Computed values

| crystal | symmetry | case | method | remark | result | lab value |
|---|---|---|---|---|---|---|
| C4H16Cl4FeN2 | P21/c | at 1.5 GPa | rVV10 | - | largest spin moment on one atom 3.346 μB | - |
| KHI2 | R-3m | - | HSE06 hybrid DFT | - | formation energy -0.9 eV per atom | - |
| Br5GaNa4 | C2/m, #12 | - | DFT-LDA | - | volume 25 Å³ per atom | - |
| SrZrSe3 (strontium zirconium selenide) | Pnma, #62 | - | PET-OMAD-S (machine-learned potential) | - | volume 25 Å³ per atom | - |
| C2H4Sb4 | P2_1/c, #14 | - | rVV10 | - | volume 18 Å³ per atom | - |
| ordered Zr2AuZn0.75Hg0.25 | Immm, #71 | - | MACE-MPA-0 (machine-learned potential) | - | volume 20 Å³ per atom | - |
| Rb2Se5Si2 | C2/c, #15 | (001) biaxial strain, ε = -3.6% | DFT (PBEsol) | - | calculated smallest direct gap 2.416 eV | - |
| Cu3HgPd | C2/c, #15 | - | OFR2 | - | density of states within about 0.2 eV of the Fermi level 0.305 states/eV per atom | - |
| NaLuTe2 | P63/mmc | - | PET-OMAD-S (machine-learned potential) | - | volume 30 Å³ per atom | - |
| AgHfNb | I4mm, #107 | - | r2SCAN meta-GGA | - | lowest optical phonon at the zone centre (negative if imaginary) 85.73 cm⁻¹ | - |
| Ba2IrO4 | P2/m, #10 | - | SevenNet-0 (machine-learned potential) | - | volume 20 Å³ per atom | - |
| Sc2GeTe | P3m1 | - | DFT-LDA | - | density of states within about 0.2 eV of the Fermi level 0.513 states/eV per atom | - |
| Cs2F6Rh | P-3m1, #164 | - | PBEsol+SOC | - | net magnetic moment 0.1 μB per atom | - |
| ordered CdS0.2Te0.8 | Imm2, #44 | - | DFT (PBEsol) | - | elastic Debye temperature 168.6 K | - |
| Pb2S2SeZn | Cmc2_1, #36 | - | DFT-LDA | - | calculated smallest direct gap 1.450 eV | - |
| AlCSc2Sn | P4/mmm, #123 | - | vdW-DF | doubtful: it includes the strain energy of another functional's geometry | formation energy -0.6 eV per atom | - |
| ordered CoNiGe0.5Si0.5 | P4mm, #99 | constrained to the Pt2Ni2GeSi lattice | HSE06 hybrid DFT | - | net magnetic moment 0.5 μB per atom | - |
| CaIrCoSi2 | F222 | I-4m2 order | PBEsol+DMFT | - | largest lasting moment of a d shell in the paramagnet 0.057 μB; largest instantaneous moment of a d shell 1.355 μB; mass enhancement of the quasiparticles 1.125 | - |
| CrPb | P21 | - | r2SCAN meta-GGA | - | mean distance from the Pb site to its 13 nearest neighbours 3.243 Å | - |
| Bi2CaO6Ti | R3, #146 | under 8 GPa pressure | r2SCAN meta-GGA | - | volume 13 Å³ per atom | - |
| O6Se2Zr | P-3m1, #164 | (0001) biaxial strain, ε = -1.5% | DSH | - | calculated band gap 6.7 eV | - |
| CCrTaZr | P-6m2, #187 | - | TPSS | - | density of states within about 0.2 eV of the Fermi level 1.126 states/eV per atom; spin polarisation near the Fermi level -4.20 %; largest spin moment on one atom 1.104 μB | - |
| CuAlSe2 (copper aluminium diselenide) | P6_3/mmc, #194 | - | M06-2X | - | calculated smallest direct gap 4.355 eV; median energy of the optical transitions 8.664 eV | CuAlSe2 (I-42d): band gap 2.7 eV |
| C22H14N2 | P2_1/c, #14 | under 2 GPa pressure | r2SCAN+D3(BJ) | - | hole mass (harmonic mean over directions) 1.827 m_e | - |
| HgS (mercuric sulfide) | P6_3/mmc, #194 | - | vdW-DF-cx | - | volume 21 Å³ per atom | HgS (F-43m): volume 25.05 Å³/atom (diffraction) |
| C3S2 (tricarbon disulfide) | Cmce, #64 | - | HSE06+D3 | - | volume 23 Å³ per atom | - |
| N4Sc3Sn2 | R-3m, #166 | - | PET-OMAD-S (machine-learned potential) | - | formation energy -1.0 eV per atom | - |
| BaCdO2 | P4/nmm, #129 | - | PET-OMat-S (machine-learned potential) | - | volume 19 Å³ per atom | BaCdO2 (Pnma): volume 16.86 Å³/atom (diffraction) |
| C4H7I2NS2 | Cc, #9 | - | DFT-LDA | - | calculated smallest direct gap 2.197 eV | - |
| MnNi6Ta | P4/mmm, #123 | - | PET-OMat-S (machine-learned potential) | - | elastic constant C44 128.7 GPa; Poisson's ratio (Hill average) 0.284; longitudinal speed of sound in a polycrystal 5.607 km/s; transverse speed of sound in a polycrystal 3.079 km/s; elastic Debye temperature 448.4 K | - |
| ordered SnS1.25Se0.5Te0.25 | P3m1, #156 | -2.25% [11-20] uniaxial strain | HSE06+D3(BJ) | - | calculated band gap 0.0 eV | - |
| Hf4GaGeB2 | P-6m2 | - | OFR2 | - | volume 17 Å³ per atom | - |